{"compound": "SiSn", "space_group": "#51", "method": "PBE+SOC", "remark": "doubtful: it includes the strain energy of another functional's geometry", "formation energy from the elements [eV per atom]": 0.44}
{"compound": "cubic perovskite yttrium monoaluminate", "method": "LDA", "remark": "doubtful: it includes the strain energy of another functional's geometry", "formation energy from the elements [eV per atom]": -3.60, "observed": "YAlO3 (perovskite, Pnma): formation enthalpy -1813.4 kJ/mol (298 K)"}
{"compound": "CsRbHfF₆", "space_group": "#156", "method": "r²SCAN", "remark": "doubtful: it includes the strain energy of another functional's geometry", "formation energy from the elements [eV per atom]": -3.70}
{"compound": "B₃AlP₄", "space_group": "#115", "method": "PBEsol", "formation energy from the elements [eV per atom]": -0.30}
{"compound": "ZrWN2", "space_group": "P-6m2", "method": "PBE", "formation energy from the elements [eV per atom]": -0.83}
{"compound": "ZrWTe8", "space_group": "P422", "method": "WC", "formation energy from the elements [eV per atom]": -0.25}
{"compound": "RhAl₃", "space_group": "#221", "method": "revTPSS", "formation energy from the elements [eV per atom]": -0.49}
{"compound": "Mn3SnN", "space_group": "P-4m2", "method": "LAK", "remark": "doubtful: it includes the strain energy of another functional's geometry", "formation energy from the elements [eV per atom]": -0.01}
{"compound": "HfTa2NbC4", "space_group": "Pmm2", "method": "PET-OMAD-S (machine-learned potential)", "formation energy from the elements [eV per atom]": -0.78}
{"compound": "Li₂NbSe₂", "space_group": "#42", "method": "r²SCAN", "formation energy from the elements [eV per atom]": -0.81}
{"compound": "antifluorite distrontium silicide", "method": "PBE", "formation energy from the elements [eV per atom]": -0.35, "observed": "Sr2Si (Pnma): formation enthalpy -119.1 kJ/mol (powder, 298 K, Knudsen effusion mass spectrometry and weight loss)"}
{"compound": "In₆AlP₂As₅", "space_group": "#8", "method": "PBEsol", "formation energy from the elements [eV per atom]": -0.23}
{"compound": "AlCoO3", "space_group": "Pm-3m", "method": "PBEsol", "formation energy from the elements [eV per atom]": -0.91}
{"compound": "CrMoN₂", "space_group": "#164", "method": "MACE-MPA-0 (machine-learned potential)", "formation energy from the elements [eV per atom]": -0.44}
{"compound": "WTi₃Si₂Ge₂", "space_group": "#25", "method": "PBE", "remark": "doubtful: it includes the strain energy of another functional's geometry", "formation energy from the elements [eV per atom]": -0.33}
{"compound": "Li₂Ca", "space_group": "#227", "method": "LDA", "formation energy from the elements [eV per atom]": -0.01, "observed": "Li2Ca (P63/mmc): formation enthalpy -8.701 kJ/mol (solution calorimetry in liquid Sn)"}